coesite (SiO2), (001)-plane biaxial strain: -3%
functional: MACE-MPA-0 (machine-learned potential)
cell volume per atom: 11.4 Å³/atom
measured: unstrained SiO2 (C2/c): volume = 11.38 Å³/atom (diffraction)

Cu5NiSn2 in Amm2, under 7.5 GPa pressure
functional: PBEsol
cell volume per atom: 12.9 Å³/atom

WNb2ReS8 in Pmm2, (001)-plane biaxial strain: -2%
functional: rev-vdW-DF2
cell volume per atom: 17.7 Å³/atom

olivine Mg2SiO4
functional: PBE+D3
cell volume per atom: 10.6 Å³/atom
measured: volume = 10.34 Å³/atom (296 K, diffraction)

TaNb2CN2 in C2/m, at 8 GPa
functional: SevenNet-l3i5 (machine-learned potential)
cell volume per atom: 10.8 Å³/atom

TiSiC2 in R3m, uniaxial [0001] strain of +2.4%
functional: LDA
cell volume per atom: 11.4 Å³/atom

β-Zr in Im-3m, under 1.5 GPa pressure
functional: rSCAN
cell volume per atom: 22.4 Å³/atom
measured: Zr (Im-3m) at ambient pressure: volume = 23.72 Å³/atom (diffraction)

Fe3S4 in F-43m
functional: PBEsol
cell volume per atom: 14.1 Å³/atom
measured: Fe3S4 (R-3m): volume = 17.13 Å³/atom (diffraction)